First-principles data

calcium gold antimonide CaAuSb in P6_3mc, ε_[1-100] = +2.4%, uniaxial by sX-LDA -> theoretical band gap 0.00 eV
lanthanum copper zinc boride LaCu2Zn2B in P4/mmm by hybrid DFT (HSE06) -> theoretical band gap 0.00 eV
indium aluminum nitride In2AlN3 in I-4m2, (001)-plane biaxial strain: +1.5% by GW (G₀W₀@r2SCAN) -> theoretical band gap 1.40 eV
KLi3TiS4 in P-43m by DD-r2SCANH -> theoretical band gap 5.24 eV
CaZnGeSe4 in I-4 by DFT (LDA) -> theoretical band gap 1.42 eV
N3SO2F in Cc, at 0.5 GPa by rev-vdW-DF2 -> theoretical band gap 4.48 eV
cubic Laves phase NbCo2, (001)-plane biaxial strain: +2% by BLYP -> theoretical band gap 0.00 eV; vs experimental value: unstrained NbCo2 (MgCu2 type, Fd-3m): band gap = 0 eV (a metal, no gap)
ordered KBr0.5Cl0.5 in Cmmm by hybrid DFT (HSE06) -> theoretical band gap 5.45 eV
strontium palladium phosphide SrPdP in I4_1md, ε_[100] = -1%, uniaxial by PBEsol+DMFT -> theoretical band gap 0.00 eV
W-Ta compound WTa in Fd-3m by HSE03 -> theoretical band gap 0.00 eV
Si3Ge2Sn in P3m1, -0.8% uniaxial strain along [0001] by DFT (LDA) -> theoretical band gap 0.00 eV
sodium aluminum tin sulfide NaAlSnS4 in I-4 by hybrid DFT (HSE06) -> theoretical band gap 3.89 eV
Lu2Sc2S3O4 in Amm2 by mBJ -> theoretical band gap 2.98 eV
zirconium tin platinum sulfide ZrSnPtS6 in P3m1, +1.5% [1-100]/[0001] shear strain by GLLB-SC -> theoretical band gap 1.39 eV
GaBNAs in P-6m2, pressure: 1 GPa by HSE06+D3(BJ) -> theoretical band gap 0.27 eV
In2GaN3 in Pm by hybrid DFT (HSE06) -> theoretical band gap 1.01 eV
L12 Pt3In in Pm-3m by sX-LDA -> theoretical band gap 0.00 eV; vs experimental value: band gap = 0 eV (Cu3Au type, a metal, no gap)
aluminum hafnium niobium oxide AlHfNbO6 in P-31c by WC -> theoretical band gap 2.36 eV
Cd3SSe2 in Cmc21 by HISS -> theoretical band gap 2.24 eV
hafnium zirconium titanium sulfide Hf2ZrTiS8 in Pm by HSE06+D3 -> theoretical band gap 1.40 eV
europium cobalt germanide EuCoGe3 in I4mm by DFT (r2SCAN) -> theoretical band gap 0.00 eV
gallium selenide GaSe in R-3m, constrained to the GaS lattice by HSE06+D3(BJ) -> theoretical band gap 1.48 eV; vs experimental value: unstrained GaSe (layered): band gap = 2.05 eV
LuAs2P in Pm by WC -> theoretical band gap 0.00 eV
Al3PBi2 in P3m1 by TASK -> theoretical band gap 0.38 eV
magnesium copper phosphide MgCu4P2 in P4_2/mnm, -2.4% equibiaxial strain in (001), other strain components zero by hybrid DFT (HSE06) -> theoretical band gap 0.00 eV
barium lanthanum tantalum oxide Ba2LaTaO6 in R-3 by hybrid DFT (HSE06) -> theoretical band gap 5.16 eV
TaNbAs2P2 in P-1 by hybrid DFT (HSE06) -> theoretical band gap 0.00 eV
Cu2CdZrS2Se2 in Fmm2 by HISS -> theoretical band gap 2.41 eV
cesium palladium fluoride Cs2PdF6 in P-3m1, pressure: 20 GPa by hybrid DFT (HSE06) -> theoretical band gap 4.18 eV
PtMn in P4/mmm, +1.6% uniaxial strain along [001] by hybrid DFT (HSE06) -> theoretical band gap 0.00 eV; vs experimental value: unstrained PtMn (P4/mmm): band gap = 0 eV (metallic, no gap)
Y2Se2Te in Immm, constrained to the Sc2Se2Te lattice by GAM -> theoretical band gap 0.98 eV
copper gallium aluminum selenide Cu2GaAlSe4 in I-4, +1.8% [110]/[001] shear strain by DD-r2SCANH -> theoretical band gap 1.81 eV; vs experimental value: unstrained CuAl0.5Ga0.5Se2 (alloy): band gap = 2.21 eV (single crystal, 10 K, from A exciton series, wavelength-modulated reflectivity)